DFT results

crystal	space group	method	r2SCAN band gap without spin-orbit coupling [eV]	observed
orthorhombic strontium calcium mercury fluoride SrCa₂HgF₈	Pmmm, #47	DFT-r2SCAN	3.88	-
Na4H3Cl	R-3m	DFT-r2SCAN	4.47	-
triclinic (C₂H₆OS)(CH₂Cl₂)	P1̄, #2	DFT-r2SCAN	4.07	-
monoclinic C₇H₈CdN₄O₅S	P2₁, #4	DFT-r2SCAN	3.75	-
K2NaTlO3	P21/c	DFT-r2SCAN	1.72	-
orthorhombic SrAl₂P₂O₈F₂	P2₁2₁2₁, #19	DFT-r2SCAN	6.32	-
tetragonal ordered KNaSe₀.₅S₀.₅	P4mm, #99	DFT-r2SCAN	2.91	-
tetragonal thallium copper selenide TlCuSe	P4/nmm, #129	DFT-r2SCAN	0.10	TlCuSe (P4/nmm): band gap 0.56 eV (polycrystal, doped, Arrhenius fit of Hall carrier density)
trigonal ordered Ge₀.₅Si₀.₅O₂	P3₁21, #152	DFT-r2SCAN	5.27	-
trigonal thallium yttrium magnesium chloride TlYMgCl₆	P3̄1c, #163	DFT-r2SCAN	4.72	-
Pb2BrCl3	P3m1	DFT-r2SCAN	3.10	-
orthorhombic CdCs₂I₃Br	Immm, #71	DFT-r2SCAN	2.27	-
YAG (Al₅Y₃O₁₂)	-	DFT-r2SCAN	5.10	band gap 6.5 eV
ZnCr2O7	P21	DFT-r2SCAN	2.53	-
orthorhombic SbAsSe₃	Pnma, #62	DFT-r2SCAN	0.68	-
monoclinic sodium actinium bismuth sulfide Na₃AcBi₂S₆	C2/m, #12	DFT-r2SCAN	2.72	-
tetragonal strontium iridium indium germanide SrIr₄In₂Ge₄	I4̄2m, #121	DFT-r2SCAN	0.23	band gap 0.25 eV (optical)
monoclinic C₁₀H₈BrNO₃	P2₁, #4	DFT-r2SCAN	2.90	-
monoclinic C₁₂H₆N₄O₂S₂	P2₁/c, #14	DFT-r2SCAN	2.12	-
monoclinic Ca₃P₃N₇	P2/c, #13	DFT-r2SCAN	3.67	-
SrPb2US6	R3	DFT-r2SCAN	1.05	-
tetragonal In₃CuP₂S₂	P4̄m2, #115	DFT-r2SCAN	0.29	-
ScNbPd2Sn2	Pmn21	DFT-r2SCAN	0.41	-
monoclinic KLaC₂O₆	C2/c, #15	DFT-r2SCAN	4.93	-